compound; space group; theory; remark; calculated band gap [eV]; measured
Nb2CuSi2; Immm, no. 71; r²SCAN; -; 0.00; -
Fe7Ge3; C2/m, no. 12; r²SCAN; -; 0.00; -
β-KrF2; -; HSE; -; 4.85; -
LuMoO4; P-1, no. 2; an optimally tuned hybrid with spin-orbit coupling; -; 2.39; -
Y2TiO5; Cmc21, no. 36; r²SCAN; -; 3.79; -
KGdS2; R-3m; HSE; -; 3.26; KGdS2 (R-3m): band gap = 3.76 eV (doped, band edge in photoluminescence excitation)
AgAuF4; I4/mcm, no. 140; PBE0; -; 4.22; -
skutterudite Co2Ge3S3; R-3, no. 148; HSE; -; 1.19; -
PrPa2O6; P-3m1, no. 164; HSE; 4f levels left out; 0.00; -
KYGeS4; P21, no. 4; DD-r²SCANH with spin-orbit coupling; -; 4.31; band gap = 3.15 eV
CsPbF3; R3c; HSE; -; 4.77; -
Ba3SbBO3; P63/mmc, no. 194; HSE; -; 2.38; -